Compound; Symmetry; Case; Functional; Result; measured
NaCl-type strontium oxide; -; -; PBE; formation energy from the elements -2.70 eV/atom; formation enthalpy = -592 kJ/mol, or -3.068 eV/atom (298 K, Kubaschewski thermochemical tables)
BeI2; C2/c; Cu substituting for Be, 1 in 10; PBE+D3(BJ); "net spin magnetisation per cell 1 Bohr magnetons; maximum atom-resolved spin moment 0.295 Bohr magnetons"; -